VTlHBr2 (Cmcm) | DFT-HSE06 | calculated minimum vertical gap between the valence and conduction bands 2.84 eV | D_calc 5.39 g/cc
Y-Pd-Sn compound Y6Pd2Sn (Immm) | DFT-r2SCAN | D_calc 5.89 g/cc | energy above the convex hull of competing phases 46 meV atom⁻¹ | cohesive energy 4.65 eV/atom | N(EF) 0.74 per eV per atom
Gd-Ni-Ir-Ga compound Gd3Ni3IrGa2 (Imma) | DFT-r2SCAN (remark: the magnetic order is undecided) | magnetic moment per atom 2.42 μB/atom
Hf2VCo5B2 (P4/mbm) | DFT-r2SCAN | D_calc 10.53 g/cc | cohesive energy 5.78 eV/atom | N(EF) 0.431 per eV per atom
Hg2CdZnTe4 (mercury cadmium zinc telluride) (I-42m) | r²SCAN+rVV10 | B0 45 GPa
Ba-Au-In compound BaAuIn (P-62m) | DFT-PBE | magnetic moment per atom 0.00 μB/atom
Cs2LuAlO4 (P21) | DFT-r2SCAN | D_calc 5.55 g/cc | cohesive energy 5.38 eV/atom
Cu-Au compound CuAu7 (R3m) | DFT-r2SCAN | calculated bandgap energy 0.00 eV
Tl7Fe2O2Cl8 (I4/mmm) | DFT-r2SCAN | cell volume per atom 25.1 Å³/atom
LaOF (P42/mmc) | DFT-HSE06 | calculated minimum vertical gap between the valence and conduction bands 6.27 eV
TlBa2TaO6 (C2/m) | DFT-r2SCAN | magnetic moment per atom 0.00 μB/atom
ordered NaI0.5Cl1.5 (P63/mmc) | DFT-r2SCAN | D_calc 2.76 g/cc | energy above the convex hull of competing phases 29 meV atom⁻¹ | cohesive energy 2.65 eV/atom
PbHgF8 (lead mercury fluoride) (C2/m) | DFT-r2SCAN | D_calc 6.30 g/cc | cohesive energy 2.51 eV/atom
TbCuGe (terbium copper germanide) (P63mc) | DFT-r2SCAN | heat of formation -0.78 eV/atom
CuAl2-type NiTa2 | DFT-r2SCAN | cell volume per atom 15.4 Å³/atom; vs experiment: volume = 15.55 Å³/atom (diffraction)
KVF3 (potassium vanadium fluoride) (P63/mmc) | DFT-r2SCAN | maximum on-site magnetic moment 2.13 μ_B | μ0M 0.00 T | ferromagnetic stabilization energy relative to the lowest competing magnetic order -180 meV per magnetic atom
MnPO4 (P21/c) | r²SCAN+U+rVV10 | heat of formation -2.24 eV/atom
Ni-Rh-Be compound NiRh3Be3 (R-3) | DFT-r2SCAN | heat of formation -0.50 eV/atom
NaGdPt6B2 (P6/mmm) | DFT-r2SCAN | B0 184 GPa
KYPt2As2 (P63/mmc), no spin | DFT-r2SCAN | heat of formation -0.98 eV/atom
TlCuSe (thallium copper selenide) (P4/nmm) | vdW-DF3-opt2 | calculated bandgap energy 0.00 eV; vs experiment: TlCuSe (P4/nmm): band gap = 0.56 eV (polycrystal, doped, Arrhenius fit of Hall carrier density)
AgSbP2S6 (P-31c) | mBJ | calculated difference between the lowest direct gap and the fundamental band gap in mBJ 0.42 eV
Cr2O7As (P-1) | r²SCAN+U | cell volume per atom 12.8 Å³/atom
BaOs2P2 (barium osmium phosphide) (I4/mmm) | DFT-HSE06 | calculated bandgap energy 0.00 eV
Li2CoMn3O8 (lithium cobalt manganese oxide) (R-3m) | r²SCAN+U | maximum on-site magnetic moment 2.66 μ_B | μ0M 0.50 T | ferromagnetic stabilization energy relative to the lowest competing magnetic order -22 meV per magnetic atom
Lu3Sb5O12 (I-43m) | r²SCANh | calculated minimum vertical gap between the valence and conduction bands 4.27 eV | bandgap calculated with spin–orbit coupling (SOC) 4.24 eV | D_calc 7.30 g/cc | energy above the convex hull of competing phases -35 meV atom⁻¹
NdSbTe (P4/nmm), wavelength: 633, thickness: 10 | DFT-PBEsol | chroma in the L*a*b* color space 9 | α_sol (flat surface) 51 % | VLT of a 10 nm film 38 % | width of the hyperbolic energy window 0.19 eV
LaYIr3Si (lanthanum yttrium iridium silicide) (R-3m) | DFT-r2SCAN | modulus of rigidity (G) 56 GPa | Young's modulus E 152 GPa
DyReB3 (dysprosium rhenium boride) (P21/m) | DFT-PBE | D_calc 11.32 g/cc | energy above the convex hull of competing phases 40 meV atom⁻¹ | N(EF) 0.32 per eV per atom
Ba-Pt-Ag-Zn compound Ba2Pt8Ag2Zn7 (C2/m) | DFT-r2SCAN | modulus of rigidity (G) 45 GPa | Young's modulus E 119 GPa
Cr2ReO6 (chromium rhenium oxide) (P42/mnm) | DFT-r2SCAN | D_calc 6.98 g/cc | energy above the convex hull of competing phases 10 meV atom⁻¹ | cohesive energy 5.63 eV/atom
Y-Mg-Al compound Y2MgAl3 (R-3m) | DFT-r2SCAN | magnetic moment per atom 0.00 μB/atom